DFT results

crystal & space group & case & functional & remark & V/N [Å^3/atom] & measured \\
\hline
GeSnC & I41md & - & DFT-HSE06 & doubtful: it relaxed to a cell whose proportions differ from the given one's by over 8% & 18.3 & - \\
trigonal Ir$_4$NiCoSi$_4$ & P-3m1 & 1 + 1 superlattice & AM05 & - & 13.1 & - \\
tetragonal Rh$_5$Cr & P4/mmm & - & DFT-PBEsol & - & 13.1 & - \\
monoclinic Mg$_2$C$_3$ & C2/m & - & DFT-r2SCAN & - & 10.8 & - \\
monoclinic AuAgCa$_4$N$_2$ & C2/m & 2 + 2 superlattice & DFT-PBEsol & - & 19.4 & - \\
trigonal TiHfS$_4$ & P-3m1 & 1 + 1 superlattice & r2SCAN+D3(BJ) & - & 20.8 & - \\
orthorhombic CuSrSi$_2$ & Cmcm & - & DFT-PBEsol & - & 18.6 & - \\
hexagonal AuSrSi & P-6m2 & - & SevenNet-l3i5 (machine-learned potential) & - & 25.2 & - \\
tetragonal Rh$_2$LaSi$_2$N & I4/mmm & - & SevenNet-l3i5 (machine-learned potential) & - & 16.2 & - \\
quaternary Heusler GaCoFeMn & - & 1 + 1 superlattice & optB88-vdW & - & 11.5 & - \\
monoclinic In$_2$NaKAs$_2$ & Cm & 1 + 1 superlattice & SevenNet-0 (machine-learned potential) & - & 30.7 & - \\
PbHfO3 & Amm2 & - & DFT-r2SCAN & - & 14.2 & PbHfO3 (Pbam): volume 14.12 Å³/atom (diffraction) \\
tetragonal NiPdSi & P4/nmm & - & DFT-PBEsol & - & 12.4 & - \\
trigonal Bi$_2$Se$_2$ICl & P3m1 & 2 + 2 superlattice & rev-vdW-DF2 & - & 32.1 & - \\
monoclinic Ta$_2$LuYS$_8$ & P2/m & 2 + 2 superlattice & HSE06+D3 & - & 23.2 & - \\
orthorhombic Cu$_2$CoTa & Pmmn & - & SevenNet-0 (machine-learned potential) & doubtful: it relaxed to a cell whose proportions differ from the given one's by over 8% & 12.7 & - \\
orthorhombic Al$_2$SeS & Cmmm & 1 + 1 superlattice & DFT-PBEsol & - & 18.5 & - \\
triclinic Bi$_2$Sn$_2$Te$_3$Se$_3$ & P-1 & 2 + 2 superlattice & r2SCAN+rVV10 & - & 30.5 & - \\
orthorhombic NbBiO$_4$ & Cmc2$_1$ & - & DFT-HSE06 & - & 13.9 & NbBiO4 (P-1): volume 13.55 Å³/atom (diffraction) \\
rhombohedral IrCo$_3$TaNb & R3m & - & DFT-r2SCAN & - & 13.7 & - \\
orthorhombic RuPt$_5$ & Cmmm & - & GAM & - & 15.4 & - \\
trigonal AlScTe$_2$ & P-3m1 & 4 + 4 superlattice & PET-OMat-S (machine-learned potential) & - & 26.1 & - \\
Cu2ScAlO4 & R-3m & 2 + 2 superlattice & DFT (LDA) & - & 10.9 & - \\
hexagonal ZrHfB$_4$ & P6/mmm & 2 + 2 superlattice & TM & - & 9.9 & - \\
trigonal AlCuNiHf & P-3m1 & - & r2SCAN+rVV10 & - & 14.5 & - \\
Fe2PtPdSiGe & P4mm & 2 + 2 superlattice & DFT-PBEsol & - & 13.2 & - \\
monoclinic TaAsP & Cm & - & N12 & - & 16.0 & - \\
monoclinic Zr$_8$TeSe$_2$S & P2/m & 2 + 2 superlattice & DFT-r2SCAN & - & 22.2 & - \\
monoclinic GaAl$_2$WTi$_2$ & C2/m & - & DFT-PBEsol & - & 15.8 & - \\
orthorhombic Bi$_4$Zn$_4$SrBa & Pmmn & 2 + 2 superlattice & PET-OMat-S (machine-learned potential) & - & 28.8 & - \\
Y4Ru2Zn2BC & P4/mmm & 1 + 1 superlattice & DFT-PBEsol & - & 19.0 & - \\
Ba3STe2 & P-3m1 & - & DFT-HSE06 & - & 39.7 & - \\